Computed values

Compound & Space group & Case & experiment & Method & Remark & Computed band gap E$_g$ [eV] \\
\hline
titanium dioxide(B) & - & -3% axial strain in the [010] direction & TiO2 (TiO2 (B), C2/m): band gap = 3.0 eV (n-type) & PBEsol & - & 2.9 \\
half-Heusler LuAuSn & - & pressure: 2 GPa & - & PBE+SOC & - & 0.0 \\
InScO$_3$ & P6$_3$/mmc, No. 194 & - & - & PBE0 & - & 4.5 \\
GeC2O6 & C222 & - & - & HSEsol & - & 5.8 \\
TiSi$_3$C$_4$ & P3m1, No. 156 & - & - & PBEsol & - & 1.1 \\
GaInN$_2$ & P3m1, No. 156 & - & In0.5Ga0.5N (alloy, wurtzite, P63mc): band gap = 1.75 eV (film, 295 K, optical absorption) & optB88-vdW & doubtful: the gap is so narrow that the bands may be crossed or inverted & 0.1 \\
L12 CuAu$_3$ & - & - & band gap = 0 eV (ordered L1_2, metallic, no gap) & RPBE & - & 0.0 \\
Sr2ZrRuO6 & P4/mcc & - & - & MS2 & - & 0.0 \\
tungsten disulfide (WS$_2$) & - & freestanding sheet, +1% uniaxial strain along the shortest lattice vector & - & GFN1-xTB (tight binding) & - & 2.1 \\
PtPdGeSi & P2$_1$/m, No. 11 & -1% (100) biaxial strain & - & TPSS & - & 0.0 \\
MgSnO3 & R32 & +2.4% uniaxial strain along [11-20], other dimensions held & MgSnO3 (phase not stated): optical gap = 3.38 eV (film, direct allowed, spray-deposited from 1:1 Mg:Sn solution, annealed at 500 C, Tauc plot) & LDA & - & 2.2 \\
SnPtS$_4$ & P2/m, No. 10 & +1% (001) biaxial strain & - & HSE06@PBE & doubtful: the step to a band edge, which was taken from another method's bands, may not hold here & 1.4 \\
pyrite-type zinc diselenide & Pa$\bar{3}$, No. 205 & - & - & PBE+D3(BJ) & - & 0.8 \\
C & Fd-3m & -2% biaxial strain in the (001) plane & unstrained C (diamond II, Fd-3m): band gap = 5.47 eV & GW (G₀W₀@PBE) & - & 5.3 \\
A-lanthanum oxide & - & +2% axial strain in the [1$\bar{1}$00] direction & unstrained La2O3 (P-3m1): band gap = 6.0 eV (approximate) & r2SCAN+D3(BJ)-ATM & - & 4.1 \\
ScIn$_2$GaO$_6$ & R3, No. 146 & - & - & GW (G₀W₀@PBE) & - & 4.1 \\